Calculated properties

## Zr$_{2}$S$_{2}$SeTe (P3m1, trigonal), (0001) biaxial strain, ε = +0.5%
r2SCAN+D3(BJ) results
lattice constant a: 3.783 Å
lattice constant c: 12.36 Å
density: 4.912 g/cm³
mean distance to the nearest neighbour: 2.664 Å
shortest distance from Zr to its first shell of neighbours: 2.589 Å
longest distance from Zr to its first shell of neighbours: 2.896 Å

## NaLiAg$_{2}$HfS$_{4}$ (P$\bar{4}$2m, tetragonal), (001) biaxial strain, ε = +1%
r2SCAN meta-GGA results
lattice constant a: 6.107 Å
lattice constant c: 6.073 Å
density: 4.049 g/cm³
mean distance to the nearest neighbour: 2.508 Å
shortest distance from Hf to its first shell of neighbours: 2.395 Å
longest distance from Hf to its first shell of neighbours: 2.395 Å

## Mg2Zn4S5Te (P3)
r2SCAN meta-GGA results
lattice constant a: 6.881 Å
lattice constant c: 6.426 Å
density: 3.769 g/cm³
mean distance to the nearest neighbour: 2.384 Å
mean distance from S to its 4 nearest neighbours: 2.383 Å

## Ti$_{3}$Ir$_{2}$Pt (P4/mmm, tetragonal)
r2SCAN meta-GGA results
lattice constant a: 2.888 Å
lattice constant c: 10.83 Å
density: 13.30 g/cm³
mean distance to the nearest neighbour: 2.708 Å
shortest distance from Pt to its first shell of neighbours: 2.796 Å
longest distance from Pt to its first shell of neighbours: 2.888 Å

## Ti$_{2}$Au (I4/mmm, tetragonal)
r2SCAN meta-GGA results
lattice constant a: 3.013 Å
lattice constant c: 11.22 Å
density: 9.541 g/cm³
mean distance to the nearest neighbour: 2.825 Å

## Ti5Pd (Cmmm)
r2SCAN meta-GGA results
lattice constant a: 4.400 Å
lattice constant b: 13.81 Å
lattice constant c: 3.251 Å
density: 5.812 g/cm³
mean distance to the nearest neighbour: 2.731 Å

## Ga$_{4}$Se$_{3}$S (P6$_{3}$mc, hexagonal), (0001) biaxial strain, ε = -1.2%
r2SCAN+D3(BJ) results
lattice constant a: 3.667 Å
lattice constant c: 32.12 Å
density: 4.863 g/cm³
mean distance to the nearest neighbour: 2.410 Å
shortest distance from Ga to its first shell of neighbours: 2.354 Å
longest distance from Ga to its first shell of neighbours: 2.432 Å

## InAl3Sb4 (P-43m), at 1 GPa
r2SCAN meta-GGA results
lattice constant a: 6.234 Å
density: 4.679 g/cm³
mean distance to the nearest neighbour: 2.686 Å
shortest distance from In to its first shell of neighbours: 2.789 Å
longest distance from In to its first shell of neighbours: 2.789 Å
change in volume: -1.800 %

## wurtzite-derived ZnSiN$_{2}$, (001) biaxial strain, ε = -1%
r2SCAN meta-GGA results
lattice constant a: 5.182 Å
lattice constant b: 6.191 Å
lattice constant c: 5.045 Å
density: 4.985 g/cm³
mean distance to the nearest neighbour: 1.803 Å
shortest distance from Zn to its first shell of neighbours: 2.015 Å
expt.: ZnSiN2 (Pna21): a = 5.246, b = 6.28, c = 5.022 Å (powder XRD, on the paper's own axes)

## Ti$_{4}$CuGaC$_{2}$ (P$\bar{6}$m2, hexagonal)
r2SCAN meta-GGA results
lattice constant a: 3.040 Å
lattice constant c: 13.25 Å
density: 5.461 g/cm³
mean distance to the nearest neighbour: 2.271 Å

## Pb$_{6}$S$_{5}$ (C2/m, monoclinic), (001) biaxial strain, ε = -1%
r2SCAN meta-GGA results
lattice constant a: 7.109 Å
lattice constant b: 12.33 Å
lattice constant c: 7.318 Å
density: 7.682 g/cm³
mean distance to the nearest neighbour: 2.938 Å
shortest distance from S to its first shell of neighbours: 2.931 Å

## MgScNO (P4/mmm, tetragonal), [001] axis strained uniaxially by +1.2%
r2SCAN meta-GGA results
lattice constant a: 3.107 Å
lattice constant c: 4.423 Å
density: 3.861 g/cm³
mean distance to the nearest neighbour: 2.197 Å
shortest distance from O to its first shell of neighbours: 2.197 Å
longest distance from O to its first shell of neighbours: 2.211 Å

## In$_{2}$BNP$_{2}$ (Cm, monoclinic)
r2SCAN meta-GGA results
lattice constant a: 11.85 Å
lattice constant b: 3.601 Å
lattice constant c: 5.295 Å
density: 5.119 g/cm³
mean distance to the nearest neighbour: 1.935 Å
β of the conventional cell: 114.7 °

## HfSSe (P3m1)
r2SCAN+D3(BJ) results
lattice constant a: 3.690 Å
lattice constant c: 18.13 Å
density: 6.743 g/cm³
mean distance to the nearest neighbour: 2.597 Å
shortest distance from Se to its first shell of neighbours: 2.654 Å
longest distance from Se to its first shell of neighbours: 2.667 Å

## In$_{3}$Al$_{2}$P$_{3}$As$_{2}$ (R3m, rhombohedral), pressurized to 3 GPa
HSE06 hybrid DFT results
lattice constant a: 4.054 Å
lattice constant c: 49.83 Å
density: 4.505 g/cm³
mean distance to the nearest neighbour: 2.453 Å
shortest distance from In to its first shell of neighbours: 2.501 Å
longest distance from In to its first shell of neighbours: 2.589 Å

## Cd$_{2}$Zn$_{4}$S$_{3}$Se$_{3}$ (P3m1, trigonal)
r2SCAN meta-GGA results
lattice constant a: 3.991 Å
lattice constant c: 19.98 Å
density: 4.936 g/cm³
mean distance to the nearest neighbour: 2.424 Å

## scheelite-type CaMoO$_{4}$, (001) biaxial strain, ε = -2%
r2SCAN meta-GGA results
lattice constant a: 5.122 Å
lattice constant c: 11.57 Å
density: 4.379 g/cm³
mean distance to the nearest neighbour: 1.878 Å
shortest distance from Ca to its first shell of neighbours: 2.405 Å
longest distance from Ca to its first shell of neighbours: 2.452 Å
expt.: unstrained CaMoO4 (I41/a): a = 5.23, c = 11.44 Å; unstrained CaMoO4 (tetragonal, I41/a): density 4.35 g/cm³ (298 K)

## Ba2ZrSnO6 (Fm-3m), at 4.5 GPa
r2SCAN meta-GGA results
lattice constant a: 8.259 Å
density: 6.845 g/cm³
mean distance to the nearest neighbour: 2.228 Å
shortest distance from Sn to its first shell of neighbours: 2.052 Å
longest distance from Sn to its first shell of neighbours: 2.052 Å
change in volume: -2.576 %

## MoSi2-type Ti2Pd (I4/mmm)
GGA-PBEsol results
lattice constant a: 3.085 Å
lattice constant c: 9.780 Å
density: 7.213 g/cm³
mean distance to the nearest neighbour: 2.709 Å
expt.: a = 3.095 Å (MoSi2 type)

## CuPt-ordered Ga$_{2}$PAs, (0001) biaxial strain, ε = -0.5%
r2SCAN meta-GGA results
lattice constant a: 3.909 Å
lattice constant c: 19.30 Å
density: 4.785 g/cm³
mean distance to the nearest neighbour: 2.379 Å
shortest distance from As to its first shell of neighbours: 2.416 Å
longest distance from As to its first shell of neighbours: 2.450 Å

## hexagonal GeSb$_{4}$Te$_{7}$ (P$\bar{3}$m1, trigonal), [11$\bar{2}$0] axis strained uniaxially by +0.75%
r2SCAN+rVV10 results
lattice constant a: 4.272 Å
lattice constant c: 23.99 Å
density: 6.332 g/cm³
mean distance to the nearest neighbour: 3.005 Å
shortest distance from Sb to its first shell of neighbours: 2.992 Å
longest distance from Sb to its first shell of neighbours: 3.178 Å
expt.: unstrained GeSb4Te7 (hexagonal, P-3m1): a = 4.21, c = 23.65 Å; unstrained GeSb4Te7 (trigonal, P-3m1): density 6.503 g/cm³ (calculated from lattice parameters)

## YAgSeS (P3m1, trigonal), (0001) biaxial strain, ε = -1%
r2SCAN meta-GGA results
lattice constant a: 4.063 Å
lattice constant c: 20.59 Å
density: 5.208 g/cm³
mean distance to the nearest neighbour: 2.627 Å
shortest distance from Se to its first shell of neighbours: 2.561 Å
longest distance from Se to its first shell of neighbours: 2.891 Å

## Hg3As2Cl2 (P-1)
HSE06+D3 results
lattice constant a: 4.437 Å
lattice constant b: 5.974 Å
lattice constant c: 8.368 Å
density: 6.588 g/cm³
mean distance to the nearest neighbour: 2.446 Å
mean distance from Cl to its nearest neighbour: 2.413 Å

## Ag$_{5}$Sn (C2, monoclinic), (100) biaxial strain, ε = -2%
r2SCAN meta-GGA results
lattice constant a: 9.035 Å
lattice constant b: 5.002 Å
lattice constant c: 5.568 Å
density: 10.13 g/cm³
mean distance to the nearest neighbour: 2.883 Å
shortest distance from Sn to its first shell of neighbours: 2.890 Å

## AlGeO$_{3}$ (P$\bar{3}$1m, trigonal)
r2SCAN meta-GGA results
lattice constant a: 4.821 Å
lattice constant c: 5.785 Å
density: 4.209 g/cm³
mean distance to the nearest neighbour: 1.805 Å

## MgVPO$_{2}$F$_{8}$ (Cm, monoclinic)
r2SCAN+D3(BJ) results
remark: doubtful: two programs disagree under rVV10
lattice constant a: 8.400 Å
lattice constant c: 7.650 Å

## ZnRhF$_{6}$ (R$\bar{3}$, rhombohedral), (0001) biaxial strain, ε = +1.6%
r2SCAN meta-GGA results
lattice constant a: 5.058 Å
lattice constant c: 13.50 Å
density: 4.699 g/cm³
mean distance to the nearest neighbour: 1.932 Å
shortest distance from Rh to its first shell of neighbours: 1.920 Å
longest distance from Rh to its first shell of neighbours: 1.920 Å

## InAl3As2Sb2 (R3m), -3% biaxial strain in the (0001) plane
HSE06 hybrid DFT results
lattice constant a: 4.138 Å
lattice constant c: 42.52 Å
density: 4.654 g/cm³
mean distance to the nearest neighbour: 2.534 Å
shortest distance from As to its first shell of neighbours: 2.446 Å
longest distance from As to its first shell of neighbours: 2.645 Å

## CH$_{3}$Cl (Cmc2$_{1}$, orthorhombic), pressurized to 3 GPa
HSE06+D3 results
lattice constant a: 5.916 Å
lattice constant b: 4.733 Å
lattice constant c: 7.084 Å
density: 1.690 g/cm³
mean distance to the nearest neighbour: 1.220 Å
shortest distance from Cl to its first shell of neighbours: 1.766 Å

## ZrCoNiSi$_{2}$ (I$\bar{4}$m2, tetragonal)
r2SCAN meta-GGA results
lattice constant a: 3.760 Å
lattice constant c: 9.590 Å
density: 6.491 g/cm³
mean distance to the nearest neighbour: 2.377 Å

## rock-salt CaO (Fm$\bar{3}$m, cubic), (111) biaxial strain, ε = -3%
r2SCAN meta-GGA results
lattice constant a: 4.742 Å
density: 3.498 g/cm³
mean distance to the nearest neighbour: 2.371 Å
shortest distance from Ca to its first shell of neighbours: 2.371 Å
longest distance from Ca to its first shell of neighbours: 2.371 Å
strain normal to the (111) plane: 1.757 %
expt.: unstrained CaO (Fm-3m): density 3.32 g/cm³ (293 K, approximate); unstrained CaO (face-centred cubic, Fm-3m): a = 4.81 Å

## sperrylite (PtAs$_{2}$)
GGA-PBEsol results
lattice constant a: 5.983 Å
density: 10.70 g/cm³
mean distance to the nearest neighbour: 2.450 Å
expt.: a = 5.95 Å (C2 (pyrite type), diffraction), density 10.58 g/cm³ (pyrite)